{"formula": "NaSnGaF6", "sg": "No. 143", "xc": "ωB97X", "theoretical Eg^dir [eV]": 10.43}
{"formula": "Cd3Zn3SeTe5", "sg": "No. 156", "case": "at 1 GPa", "xc": "r²SCAN0", "theoretical Eg^dir [eV]": 2.123}
{"formula": "KLaF4", "sg": "No. 123", "case": "on the lattice of RbLaF4", "xc": "RS-DDH", "theoretical Eg^dir [eV]": 11.39}
{"formula": "Mg2SSe", "sg": "No. 166", "xc": "optB88-vdW", "theoretical Eg^dir [eV]": 2.752}
{"formula": "In3Al2P3As2", "sg": "Imm2", "xc": "r²SCAN", "theoretical Eg^dir [eV]": 1.266}
{"formula": "InGa3Al2P6", "sg": "P3m1", "xc": "WC", "theoretical Eg^dir [eV]": 1.018}
{"formula": "Sc2O3", "sg": "No. 60", "xc": "GGA-PBEsol", "theoretical Eg^dir [eV]": 3.655, "measured": "Sc2O3 (Ia-3): band gap 5.7 eV"}
{"formula": "β-GaS", "sg": "No. 194", "case": "-2.25% uniaxial strain along [0001]", "xc": "r²SCAN+D3(BJ)", "theoretical Eg^dir [eV]": 2.043, "measured": "unstrained GaS (P63/mmc): smallest direct gap 2.83 eV (single crystal, 298 K, E0 reflection peak at zone centre, possibly excitonic, same for both polarizations)"}
{"formula": "Sn4PbGeS2Te4", "sg": "No. 8", "xc": "LDA", "theoretical Eg^dir [eV]": 0.275}
{"formula": "InOF", "sg": "P21/c", "case": "on the lattice of ScOF", "xc": "DD-RSH-CAM+SOC", "theoretical Eg^dir [eV]": 4.717}
{"formula": "chalcopyrite CdGeP2", "sg": "No. 122", "case": "+1% biaxial strain in the (001) plane", "xc": "HSE06", "theoretical Eg^dir [eV]": 1.581, "E_strained − E_unstrained [meV per atom]": 1.405, "mean in-plane stress σ∥ (positive = tensile) [GPa]": 0.990, "measured": "CdGeP2 (chalcopyrite, I-42d): band gap 1.72 eV (300 K, direct, undoped)"}
{"formula": "SrPb2SnTe4", "sg": "P2/m", "xc": "HSE06", "theoretical Eg^dir [eV]": 0.991}
{"formula": "K2CdPbO4", "sg": "I-42m", "xc": "CAM-B3LYP+SOC", "theoretical Eg^dir [eV]": 5.271}
{"formula": "AgBi3O6", "sg": "No. 10", "xc": "LDA", "theoretical Eg^dir [eV]": 0.648}
{"formula": "CaPbTi2O6", "sg": "No. 25", "xc": "HSE06", "theoretical Eg^dir [eV]": 4.329}
{"formula": "AgCNS", "sg": "No. 58", "case": "-1.5% biaxial strain in the (001) plane", "xc": "EV93", "theoretical Eg^dir [eV]": 2.775}
{"formula": "Li2PtO3", "sg": "No. 12", "case": "+2.25% uniaxial strain along [100]", "xc": "rVV10", "theoretical Eg^dir [eV]": 2.038, "measured": "unstrained Li2PtO3 (C2/m): band gap 2.3 eV (UV-visible reflectance)"}
{"formula": "anatase-type ZrO2", "case": "+2.4% biaxial strain in the (110) plane, other dimensions held", "xc": "HSE06", "theoretical Eg^dir [eV]": 5.600, "measured": "unstrained ZrO2 (monoclinic, P21/c): smallest direct gap 5.3 eV (electron energy loss spectroscopy)"}
{"formula": "In3GaN4", "sg": "No. 6", "xc": "BEEF-vdW", "remark": "doubtful: the gap is so narrow that the bands may be crossed or inverted", "theoretical Eg^dir [eV]": 0.093}
{"formula": "Cd3ZnSeTe3", "sg": "R3m", "case": "-2.25% biaxial strain in the (10-10) plane, other dimensions held", "xc": "r²SCAN+D3(BJ)-ATM", "theoretical Eg^dir [eV]": 0.968}
{"formula": "MgBr2", "sg": "No. 186", "case": "on the lattice of MgCl2", "xc": "HSE06+D3(BJ)", "theoretical Eg^dir [eV]": 6.168, "measured": "unstrained MgBr2 (P-3m1): band gap 8.2 eV"}
{"formula": "CsRb2ReO4", "sg": "No. 82", "case": "+2.4% biaxial strain in the (001) plane", "xc": "HSE06", "theoretical Eg^dir [eV]": 3.378, "E_strained − E_unstrained [meV per atom]": 3.488, "mean in-plane stress σ∥ (positive = tensile) [GPa]": 1.013}
{"formula": "CsS", "sg": "P-6m2", "xc": "GGA-PBEsol", "theoretical Eg^dir [eV]": 1.920}
{"formula": "Al4PAs2Sb", "sg": "No. 160", "xc": "HSE12s", "theoretical Eg^dir [eV]": 1.344}
{"formula": "CaPbF6", "sg": "No. 225", "case": "at 6 GPa", "xc": "HSE06", "theoretical Eg^dir [eV]": 6.516}
{"formula": "GaAl3BAs5", "sg": "No. 160", "case": "-1.5% biaxial strain in the (0001) plane", "xc": "DD-r²SCANH+SOC", "theoretical Eg^dir [eV]": 1.002}
{"formula": "In2Se5", "sg": "I4/m", "xc": "r²SCAN", "theoretical Eg^dir [eV]": 1.797}
{"formula": "H2HgNCl", "sg": "No. 51", "case": "+0.5% uniaxial strain along [010]", "xc": "HSE06+D3", "theoretical Eg^dir [eV]": 3.976}
{"formula": "RbAgS", "sg": "No. 194", "xc": "HSE06", "theoretical Eg^dir [eV]": 1.343}
{"formula": "Rb3KS2", "sg": "No. 115", "xc": "PBE0-1/3", "theoretical Eg^dir [eV]": 4.266}
{"formula": "Sr2NBr", "sg": "No. 160", "case": "on the lattice of Ca2NBr", "xc": "GW (G0W0 from r²SCAN)", "theoretical Eg^dir [eV]": 2.971}
{"formula": "Co4S3OCl4", "sg": "No. 156", "xc": "r²SCAN+rVV10", "theoretical Eg^dir [eV]": 1.205}